Calculated properties

SCAN predicts that AgPt4Zn3 in I4/mmm has a density of states within about 0.2 eV of the Fermi level of 0.258 states/eV per atom. r²SCAN predicts that CoO6PbRu in P312, trigonal has a density of states within about 0.2 eV of the Fermi level of 0.288 states/eV per atom, a spin polarisation near the Fermi level of 77.10 % and a largest spin moment on one atom of 1.145 μB. OFR2 predicts that InNi4Pt in P-6m2, hexagonal has a density of states within about 0.2 eV of the Fermi level of 1.368 states/eV per atom, a spin polarisation near the Fermi level of -35.29 % and a largest spin moment on one atom of 0.373 μB. optB88-vdW gives Au2Ta in Immm, orthorhombic a density of states within about 0.2 eV of the Fermi level of 0.443 states/eV per atom and a mean Fermi velocity of 4.513 10⁵ m/s. GGA-PBEsol gives HgLuSn2 in P4/nmm, tetragonal (on the lattice of LuGaSn2) (remark: doubtful) a density of states within about 0.2 eV of the Fermi level of 0.386 states/eV per atom. r²SCAN predicts that Ir7Mo in P-6m2, hexagonal has a density of states within about 0.2 eV of the Fermi level of 0.938 states/eV per atom, a shear modulus (Hill average) of 164.4 GPa, a Young's modulus (Hill average) of 429.4 GPa, an elastic constant C11 of 633.8 GPa, an elastic constant C12 of 221.6 GPa and an elastic constant C13 of 233.7 GPa. r²SCAN predicts that AlAs3Ga4N2 in R3m, rhombohedral (+2% uniaxial strain along [1-100]) has a density of states within about 0.2 eV of the Fermi level of 0.059 states/eV per atom, an energy relative to the unstrained cell of 1.816 meV/atom and a uniaxial stress, positive in tension of 1.372 GPa. PBEsol+D3 gives Cu2ZnO3 in P-3m1 a density of states within about 0.2 eV of the Fermi level of 0.692 states/eV per atom. r²SCAN gives CaZn3In in I4mm (+2% biaxial strain in the (100) plane) a density of states within about 0.2 eV of the Fermi level of 0.409 states/eV per atom, an energy relative to the unstrained cell of 3.879 meV/atom and a mean in-plane stress, positive in tension of 1.526 GPa. r²SCAN-L predicts that Ge2SiTi6 in P-62m, hexagonal has a density of states within about 0.2 eV of the Fermi level of 0.567 states/eV per atom. r²SCAN predicts that Fe8Pt in I4/mmm, tetragonal (spins ferromagnetic) has a density of states within about 0.2 eV of the Fermi level of 0.495 states/eV per atom, a spin polarisation near the Fermi level of -52.03 % and a largest spin moment on one atom of 2.853 μB. HSE predicts that FeMn2Nb in P4/mmm, tetragonal (on the lattice of NbRu2Fe) has a density of states within about 0.2 eV of the Fermi level of 0.511 states/eV per atom, a spin polarisation near the Fermi level of -36.56 % and a largest spin moment on one atom of 3.549 μB. r²SCAN predicts that Co2Cu3Ni2 in Imm2, orthorhombic (at 8 GPa) has a density of states within about 0.2 eV of the Fermi level of 0.745 states/eV per atom, a spin polarisation near the Fermi level of -59.61 % and a largest spin moment on one atom of 1.883 μB. vdW-DF-cx predicts that ordered Ga2S0.5Se1.5Te in R3m, rhombohedral has a density of states within about 0.2 eV of the Fermi level of 0.265 states/eV per atom. HSE predicts that AlIr4Ti5 in P4/mmm, tetragonal has a density of states within about 0.2 eV of the Fermi level of 0.735 states/eV per atom. optB88-vdW gives Ge2IrPtSi2 in R-3m, rhombohedral a density of states within about 0.2 eV of the Fermi level of 0.217 states/eV per atom. r²SCAN gives Al4Cu2Ir in Cmmm, orthorhombic (at 4.5 GPa) a density of states within about 0.2 eV of the Fermi level of 0.222 states/eV per atom. DFT-LDA gives Ca3OZn in Pm-3m, cubic a density of states within about 0.2 eV of the Fermi level of 0.743 states/eV per atom. DFT-LDA gives GeSiTi3 in Cmcm, orthorhombic a density of states within about 0.2 eV of the Fermi level of 0.771 states/eV per atom. vdW-DF-cx predicts that Pt8Rh in I4/mmm, tetragonal (+0.75% uniaxial strain along [001]) has a density of states within about 0.2 eV of the Fermi level of 1.909 states/eV per atom. AM05 predicts that Re5Si in Cmmm has a density of states within about 0.2 eV of the Fermi level of 1.010 states/eV per atom. Experimentally, unstrained Fe3Ga (Fm-3m) has an ordered moment of 2.5 μB (for Fe). GGA-PBEsol predicts that D019 Fe3Ga (+2% uniaxial strain along [0001], other dimensions held) has a density of states within about 0.2 eV of the Fermi level of 0.699 states/eV per atom, a spin polarisation near the Fermi level of -7.80 %, a largest spin moment on one atom of 2.206 μB, a magnetocrystalline anisotropy (positive for an easy axis) of -0.140 meV/atom, a magnetocrystalline anisotropy per volume (positive for an easy axis) of -1.907 MJ/m³ and an orbital moment of the most magnetic element of 0.054 μB. GGA-PBEsol predicts that Zr6HgZn in Pm-3 has a density of states within about 0.2 eV of the Fermi level of 0.850 states/eV per atom. GGA-PBEsol gives BiIZn2 in P4/mmm, tetragonal a density of states within about 0.2 eV of the Fermi level of 0.326 states/eV per atom, a mean Fermi velocity of 8.929 10⁵ m/s, an elastic constant C11 of 46.71 GPa, an elastic constant C12 of 73.62 GPa, an elastic constant C13 of 21.52 GPa and an elastic constant C33 of 102.3 GPa. HSE gives Co2MnRh5 in I4/mmm, tetragonal a density of states within about 0.2 eV of the Fermi level of 0.557 states/eV per atom, a spin polarisation near the Fermi level of -15.05 % and a largest spin moment on one atom of 4.142 μB. Measurements on unstrained Ca2FeMoO6 (P21/c) find an ordered moment of 4 μB (for Fe, neutron diffraction). GGA-PBEsol gives Ca2FeMoO6 in P4/mmm, tetragonal (on the lattice of Sr2FeMoO6) a density of states within about 0.2 eV of the Fermi level of 0.285 states/eV per atom, a spin polarisation near the Fermi level of -36.64 % and a largest spin moment on one atom of 3.384 μB. GGA-PBEsol gives AlCo2Ni in Fm-3m, cubic (+1.6% uniaxial strain along [111]) a density of states within about 0.2 eV of the Fermi level of 0.981 states/eV per atom, a mean Fermi velocity of 2.160 10⁵ m/s, a spin polarisation near the Fermi level of -50.94 %, a largest spin moment on one atom of 0.997 μB, a magnetocrystalline anisotropy (positive for an easy axis) of 0.004 meV/atom and a magnetocrystalline anisotropy per volume (positive for an easy axis) of 0.056 MJ/m³. r²SCAN gives Mn7Pb in Fm-3m, cubic a density of states within about 0.2 eV of the Fermi level of 0.891 states/eV per atom, a spin polarisation near the Fermi level of -63.59 % and a largest spin moment on one atom of 3.935 μB. r²SCAN predicts that Bi2Mn6Ni in P-62m, hexagonal has a density of states within about 0.2 eV of the Fermi level of 0.252 states/eV per atom and a largest spin moment on one atom of 4.129 μB. DFT-LDA gives Mg2Ni2Al in Immm (+4.5% shear strain between [001] and [100]) a density of states within about 0.2 eV of the Fermi level of 0.434 states/eV per atom. DFT-LDA predicts that Hg4Se2SnTe3 in R3m, rhombohedral has a density of states within about 0.2 eV of the Fermi level of 0.275 states/eV per atom. HSE predicts that dichromium boride (Cr2B) in I4/mcm, tetragonal (+2% uniaxial strain along [001], other dimensions held) has a density of states within about 0.2 eV of the Fermi level of 0.390 states/eV per atom, an energy relative to the unstrained cell of 6.263 meV/atom and a uniaxial stress, positive in tension of 10.50 GPa.